Calculated properties

LaSTe (P4/nmm, No. 129), NM calculation; r2SCAN+rVV10; computed electronic band gap 0.00 eV
fergusonite LaNbO4 (C2/c); r2SCAN+U; cell volume per atom 14.0 Å^3/atom [experimental value: volume 13.95 Å³/atom (diffraction)]
Ba5Nb2O9(O2) (C2/c); hybrid DFT (HSE06); computed electronic band gap 4.23 eV
Sc2MgHf (Pmmn); DFT (r2SCAN); maximum magnetic moment on an individual atom 0.59 Bohr magnetons; magnetic polarization J 0.27 T; modulus of the electron spin polarization P(EF) 42 %; energy of the lowest non-ferromagnetic order relative to the ferromagnetic state 7 meV per magnetic atom
B36CZr18 (Cmmm, No. 65), NM calculation; DFT (r2SCAN); formation energy from the elements -0.97 eV per atom
CdMg2Te5Zn2 (I-4m2, No. 119), Na substitutional on Mg; the study of a defect (r2SCAN+rVV10, against HSE06's band edges, with one trapped carrier's self-interaction removed); mid-gap defect formation energy in the most favourable chemical-potential limit 0.38 eV; defect formation energy at mid-gap on the lowest-energy site under the most favorable growth conditions 0.38 eV
CaFeLaO6Sn (Pc, No. 7); hybrid DFT (HSE06); computed min. direct gap 3.54 eV; volumetric mass density 6.04 g/cc; energy above the convex hull of competing phases 28 meV per atom
In5Sn (Cmmm); DFT (r2SCAN); formation energy from the elements 0.04 eV per atom
TiGa2 (I41/amd); DFT-PBEsol; weighted surface energy γ̄ (Wulff shape) 1.42 J/m2; flatness of the equilibrium crystal habit 1.09; particle elongation (Gibbs–Wulff construction) 1; energy of formation for a particle 5 nanometres in size -0.324 eV per atom
YCu8Ga7O16 (C2/m), no spin; r2SCANh; cell volume per atom 11.3 Å^3/atom
AlCaMg11 (C2/m, No. 12); DFT (r2SCAN); net magnetic moment μ 0.00 μB per atom
SrAl2O4 (strontium aluminate) (R-3m, No. 166); an estimate of Ce³⁺'s light (r2SCAN+U ΔSCF and a learned potential's force constants, scaled to measurement); estimated Ce³⁺ 5d→4f emission energy 1.88 eV
(010) brannerite-type thorium titanate surface; DFT (r2SCAN); specific surface energy 1.02 J/m2
1T'-tantalum ditelluride; rev-vdW-DF2; volumetric mass density 9.15 g/cc; energy above the convex hull of competing phases -41 meV per atom; total DOS at the Fermi energy 0.36 per eV per atom [experimental value: density 9.4 g/cm³ (monoclinic, 298 K)]
(015) Ir2Rh surface (Immm, No. 71); DFT (r2SCAN); work function φ 5.12 eV
BaO3Zn2 (Immm, No. 71); DFT (r2SCAN); cell volume per atom 13.4 Å^3/atom
HfNTi (P3m1, No. 156); DFT (r2SCAN); volumetric mass density 9.52 g/cc; energy above the convex hull of competing phases 65 meV per atom; cohesive energy per atom 6.63 eV per atom; total DOS at the Fermi energy 0.84 per eV per atom
ZrCuSiAs-type AsLaOZn; the study of doping limits (r2SCAN, against HSE06's band edges); n-type doping limit below the conduction band minimum 0.21 eV; p-type pinning energy relative to the VBM -0.82 eV
(001) CuPd2Zr surface (I4/mmm, No. 139); DFT (r2SCAN); specific surface energy 1.90 J/m2
Ca8Fe8La8MnO48Sn7 (P1, No. 1); r2SCAN+U; bulk modulus B 172 GPa
GaAl3Sb4 (P-43m), Si on Sb's site; a hydrogen-like model (on r2SCAN+rVV10's band mass) (remark: a hydrogen-like estimate); deepest defect level measured from the nearest band edge 0.04 eV; Si acceptor level above the valence band maximum 0.04 eV
Sr2IrO4 (distrontium iridium tetroxide) (Pbam, No. 55); DFT (r2SCAN); volumetric mass density 7.26 g/cc; energy above the convex hull of competing phases 76 meV per atom; cohesive energy per atom 5.28 eV per atom; total DOS at the Fermi energy 0.24 per eV per atom
B2Nb3 (P4/mbm, No. 127); DFT-PBEsol; modulus of elasticity in shear 180 GPa; E-modulus 436 GPa
β-MoSi2 (P6222); hybrid DFT (HSE06); formation energy from the elements -0.52 eV per atom [experimental value: MoSi2 (tetragonal, I4/mmm): formation enthalpy -131.9 kJ/mol]